Simulation summary

Q: What does DFT (PBEsol) give for rhombohedral CoCdO₃ in #148 (remark: doubtful: differences from other cells or methods may come from unequal k-meshes, smearings or other settings)?
A: The spin polarization near the Fermi level is -87.49 %.

Task: estimate the DFT (PBEsol) result for orthorhombic NbMoO₅ in #38 (remark: doubtful).
Answer: spin polarization near the Fermi level 14.29 %

Q: What does DFT (PBEsol) give for cubic Ba₂NiMoSe₆ in #225 (under 6 GPa pressure) (remark: doubtful)?
A: The spin polarization near the Fermi level is 17.65 % and the max. atomic spin moment ms is 0.747 μ_B.

Q: What does BLYP give for tetragonal PbRu₂ZrO₆ in #123?
A: The spin polarization near the Fermi level is -45.06 % and the max. atomic spin moment ms is 0.464 μ_B.

Task: estimate the AM05 result for tetragonal ordered Ni₃Ga₀.₅Al₀.₅ in #123.
Answer: spin polarization near the Fermi level -29.60 % and max. atomic spin moment ms 0.217 μ_B

Q: What does DFT (PBE) give for fluorite-type chromium(II) hydride (keeping the VH₂ lattice)?
A: The spin polarization near the Fermi level is 33.83 %.

Q: What does DFT (PBEsol) give for a 2D form of vanadium(IV) selenide?
A: The spin polarization near the Fermi level is -11.19 %.

Q: What does DFT (PBEsol) give for orthorhombic Ag₃CuCo₂Sn₂ in #38?
A: The spin polarization near the Fermi level is -49.87 % and the max. atomic spin moment ms is 1.268 μ_B.

Task: estimate the DFT-LDA result for tetragonal CuFe₇C₂ in #123.
Answer: spin polarization near the Fermi level -24.47 % and max. atomic spin moment ms 2.950 μ_B

Task: estimate the DFT (PBE) result for orthorhombic HfTiV₂O₈ in #35 (+2.4% uniaxial strain parallel to [100]) (remark: doubtful: the average over energy may be far from the value at the Fermi level itself, and can even change the other way).
Answer: spin polarization near the Fermi level 94.53 %

Q: What does DFT (PBEsol) give for orthorhombic Fe₃Pt₄Ni₅ in #38?
A: The spin polarization near the Fermi level is -48.91 % and the max. atomic spin moment ms is 2.993 μ_B.

Task: estimate the DFT (PBEsol) result for rutile vanadium(IV) oxide in #136 (+1.6% (001) biaxial strain) (remark: doubtful).
Answer: spin polarization near the Fermi level 74.38 % and total energy per atom referenced to zero strain 6.407 meV atom⁻¹

Task: estimate the DFT (PBEsol) result for CaCu5-type lanthanum pentanickel (+1.5% (112̄0) biaxial strain).
Answer: spin polarization near the Fermi level -26.85 %, max. atomic spin moment ms 0.323 μ_B, total energy per atom referenced to zero strain 4.313 meV atom⁻¹ and average in-plane normal stress (+ tensile, − compressive) 3.513 GPa

Task: estimate the DFT (PBEsol) result for rhombohedral Li₃Ru₃PdO₈ in #166.
Answer: spin polarization near the Fermi level -56.25 % and max. atomic spin moment ms 0.702 μ_B

Task: estimate the LAK result for Heusler TiCo₂Sn (under 1.5 GPa pressure) (remark: doubtful: the average over energy may be far from the value at the Fermi level itself, and can even change the other way).
Answer: spin polarization near the Fermi level 98.06 %

Task: estimate the revTPSS result for cubic Rb₂CrF₆ in #225.
Answer: spin polarization near the Fermi level 100 % and max. atomic spin moment ms 1.923 μ_B

Task: estimate the DFT (PBEsol) result for orthorhombic Cr₃Hf₂ZrN₆ in #38 (under 4 GPa pressure).
Answer: spin polarization near the Fermi level 9.65 % and max. atomic spin moment ms 2.442 μ_B

Task: estimate the DFT (PBE) result for orthorhombic LaCoO₂Te in #25.
Answer: spin polarization near the Fermi level -59.94 % and max. atomic spin moment ms 2.026 μ_B

Task: estimate the DFT (PBEsol) result for Fe2O3 in R-3c.
Answer: spin polarization near the Fermi level -98.51 % and max. atomic spin moment ms 0.939 μ_B
In the lab, Fe2O3 (α, corundum, R-3c) shows an ordered moment of 5 μB (for Fe, approximate, neutron diffraction).

Q: What does DFT (PBE) give for tetragonal Ni₆InSn in #123?
A: The spin polarization near the Fermi level is -39.00 % and the max. atomic spin moment ms is 0.174 μ_B.

Q: What does DFT (PBE) give for tetragonal CaRuO₂Se in #123 (under 5 GPa pressure) (remark: doubtful)?
A: The spin polarization near the Fermi level is 16.41 % and the max. atomic spin moment ms is 0.354 μ_B.

Task: estimate the WC result for L12 PtNi₃ (keeping the PtCu₃ lattice).
Answer: spin polarization near the Fermi level -71.61 % and max. atomic spin moment ms 0.776 μ_B

Task: estimate the DFT (PBEsol) result for cubic manganese disulphide in #205.
Answer: spin polarization near the Fermi level -94.63 %, max. atomic spin moment ms 1.097 μ_B and total-energy difference E − E_Pnnm 91.90 meV atom⁻¹
Measurements on MnS2 (pyrite, Pa-3) find an ordered moment of 5 μB (for Mn).

Q: What does DFT (PBEsol) give for rhombohedral Ti₃VO₆ in #146 (+2.25% uniaxial strain parallel to [112̄0]) (remark: doubtful: the average over energy may be far from the value at the Fermi level itself, and can even change the other way)?
A: The spin polarization near the Fermi level is -39.74 %.

Task: estimate the r2SCAN meta-GGA result for Lu2FeCoC2 in Pmmm (+2.4% biaxial strain in the (100) plane).
Answer: spin polarization near the Fermi level -8.34 % and max. atomic spin moment ms 1.894 μ_B

Q: What does r²SCAN+rVV10 give for rhombohedral Mo₂RhPtAl₄ in #166 (under 12 GPa pressure) (remark: doubtful)?
A: The spin polarization near the Fermi level is -71.63 %.

Task: estimate the DFT (PBEsol) result for Mn3HgSTe3 in P3m1.
Answer: spin polarization near the Fermi level -39.71 % and max. atomic spin moment ms 4.355 μ_B

Task: estimate the PW91 result for trigonal TiYAl₂O₆ in #164 (applied [11̄00]–[0001] shear of +6.75%).
Answer: spin polarization near the Fermi level 100 % and max. atomic spin moment ms 0.838 μ_B

Task: estimate the DFT (PBE) result for Lu2MoN2O2 in P-6m2 (at 2.5 GPa) (remark: doubtful).
Answer: spin polarization near the Fermi level -40.93 %

Q: What does r²SCAN+rVV10 give for cubic CoZrF6 in Fm-3m?
A: The spin polarization near the Fermi level is -100 % and the max. atomic spin moment ms is 2.631 μ_B.

Task: estimate the DFT (PBE) result for CeB2C2 in P4/mbm.
Answer: spin polarization near the Fermi level 58.82 % and max. atomic spin moment ms 0.588 μ_B
In experiments on CeB2C2 (P4/mbm), the ordered moment is 1.5 μB (for Ce, 4.7 K, neutron powder diffraction).

Task: estimate the DFT (PBE) result for rhombohedral Ti₂AlRuO₆ in #146.
Answer: spin polarization near the Fermi level 94.09 % and max. atomic spin moment ms 0.471 μ_B